Calculated properties

β-stannous sulfide, sulfur-site fluorine | DD-RSH-CAM (remark: By its imaginary polar vibration the perfect crystal would distort at 0 K, and these numbers are for the undistorted form) | (+/0) defect level above the top of the valence band: 0.42 eV | (+/0) defect level below the bottom of the conduction band: 0.00 eV
SrTiO3 (strontium titanium trioxide) (Imma), (101)-oriented surface, outermost layer O, subsurface Ti2O2, from the bulk band edges | r²SCAN | ionisation energy: 6.58 eV [experimental value: SrTiO3 (cubic perovskite, Pm-3m): ionisation energy 7.5 eV ((001) face, photoelectron spectroscopy)]
kagome iron monostannide (0001) (P6/mmm), outermost layer a half-occupied layer of Sn, subsurface Fe3Sn | r²SCAN | Δz of surface Sn (positive away from the slab center): 0.02 Å
Cu2Cd0.5Mn0.5SiS4 (Pmn21), random alloy | HSE | calculated energy band gap: 2.62 eV